DFT results

vdW-DF-cx run on SnO (P213) finished: computed smallest valence-to-conduction band gap at the same k-point = 1.799 eV [observed: SnO (P4/nmm): smallest direct gap 2.27 eV]
optB86b-vdW run on cubic PtSb2 (platinum diantimonide) (Fm-3m) (remark: without LO-TO splitting) finished: highest Γ-point phonon frequency = 134 cm-1 [observed: PtSb2 (Pa-3): highest zone-centre phonon 202 cm⁻¹ (single crystal, 295 K, far-infrared reflectivity)]
PET-MAD-S 1.6 (machine-learned potential) run on NaAgC2 (P4/mmm) finished: C44 = 5.45 GPa, Poisson's ratio (Voigt–Reuss–Hill average) = 0.282
PET-OMAD-S (machine-learned potential) run on orthorhombic B3P2Sb (Imm2) finished: V/N = 13.3 Å³ per atom
PBEsol run on tetragonal CaCdSe2 (P4/mmm) finished: DOS within ~0.2 eV of E_F = 0.161 states/eV per atom, mean Fermi velocity ⟨v_F⟩ = 3.429 10⁵ m/s, Voigt–Reuss–Hill shear modulus = 30.27 GPa, polycrystalline Young's modulus (Hill) = 77.68 GPa, C11 = 100.3 GPa, C12 = 47.16 GPa
PBEsol run on hexagonal CuCNTe (P63mc) finished: θ_D^el = 224.0 K
r²SCAN run on Cs2K2AgAuSb2 (P-1) finished: CBM effective mass = 0.36 m₀
r²SCAN run on Ti2CoAl2 (I4mm) finished: DOS within ~0.4 eV of E_F = 0.751 states/eV per atom